First-principles data

## wurtzite BeO, +0.5% biaxial strain in the (0001) plane
MACE-MPA-0 (machine-learned potential) results
V/N: 7.1 Å³/atom
experiment: unstrained BeO (P63mc): volume = 6.90 Å³/atom (diffraction)

## monoclinic Sn2Ge5Se7 (C2/m, No. 12)
SevenNet-l3i5 (machine-learned potential) results
bulk modulus: 54 GPa

## cubic TiWCo4 (F-43m, No. 216)
DFT-PBEsol results
net spin moment: 0.21 μB per atom

## monoclinic SrC2N2Se2 (C2/c, No. 15), -3.6% uniaxial strain along [001]
HSE06@PBE results
computed bandgap energy: 4.19 eV

## Ge15Si (Pm), -4.5% uniaxial strain along [010]
MACE-MPA-0 (machine-learned potential) results
energy relative to the unstrained structure: 18.16 meV per atom
uniaxial stress (tension positive): -5.539 GPa

## monoclinic ordered Ta0.5Nb0.5C (C2/m, No. 12)
MACE-MPA-0 (machine-learned potential) results
formation enthalpy: -0.60 eV per atom

## hexagonal Cs6Ba3FeSb4 (P63/mmc, No. 194)
DFT-PBE results
maximum spin magnetic moment on a single atom: 2.840 μB

## wurtzite InP (P63mc, No. 186)
GFN1-xTB (tight binding) results
lowest Γ-point phonon frequency excluding acoustic modes (imaginary reported as negative): 46.32 cm-1

## rhombohedral Sc6YN7 (R-3m, No. 166)
PET-OMAD-S+D3(BJ) (machine-learned potential) results
V/N: 11.3 Å³/atom

## Ga2AlAsSb2 (P3m1)
DFT-PBEsol results
V/N: 26.9 Å³/atom

## beta-Zn2P2O7 (C2/m, No. 12)
DFT-PBE results
V/N: 11.3 Å³/atom
experiment: Zn2P2O7 (C2/c): volume = 10.96 Å³/atom (diffraction)

## trigonal ordered Hf0.5Ti0.5Te2 (P-3m1, No. 164)
optB88-vdW results
remark: doubtful: it includes the strain energy of another functional's geometry
formation enthalpy: -0.77 eV per atom

## GaAlPSb (R3m), -1.5% biaxial strain in the (10-10) plane
DFT-PBEsol results
V/N: 23.8 Å³/atom

## SrCaC2O6 (Pmc21), +1.5% biaxial strain in the (001) plane
DFT-r2SCAN results
longest Sr–X distance (X = first-shell neighbor): 2.832 Å
strain perpendicular to the (001) plane: -1.714 %

## In7GaN8 (P3m1)
LAK results
directionally averaged hole effective mass (harmonic mean): 0.201 m_e

## orthorhombic HfWTi2O8 (Cmmm, No. 65), -2% uniaxial strain along [100]
PET-OMat-S (machine-learned potential) results
V/N: 11.4 Å³/atom

## rhombohedral Fe3AlB6O15 (R3, No. 146)
PBE+U results
V/N: 11.2 Å³/atom

## orthorhombic ordered Ge0.5Si0.5O2 (Cmmm, No. 65), +1.5% biaxial strain in the (001) plane
DFT-PBEsol results
a: 6.153 Å
cell parameter along the b axis: 6.221 Å
unit cell dimension c: 2.762 Å
ρ: 5.173 g/cm^3
average nearest-neighbor distance ⟨dNN⟩: 1.819 Å
smallest first-neighbour distance of germanium: 1.858 Å

## rhombohedral ordered Sc0.5In0.5N (R-3m, No. 166)
PET-MAD-S 1.6 (machine-learned potential) results
V/N: 11.9 Å³/atom

## trigonal ScGe2SbS5 (P3m1, No. 156), -1% biaxial strain in the (0001) plane
rev-vdW-DF2 results
V/N: 21.1 Å³/atom

## Hf2SnSiO8 (Pmmm)
DFT-PBEsol results
computed bandgap energy: 1.98 eV

## LaYO3 (P-3m1), +1.5% biaxial strain in the (0001) plane
DFT-PBEsol results
computed bandgap energy: 3.81 eV

## trigonal ordered Sc0.625Al0.375N (P3m1, No. 156)
PET-MAD-S 1.6 (machine-learned potential) results
remark: without LO-TO splitting
highest-frequency Γ mode without LO–TO splitting: 786 cm-1

## SiTi (Fm-3m), -1% biaxial strain in the (001) plane
DFT-PBEsol results
remark: without LO-TO splitting
highest-frequency Γ mode without LO–TO splitting: 426 cm-1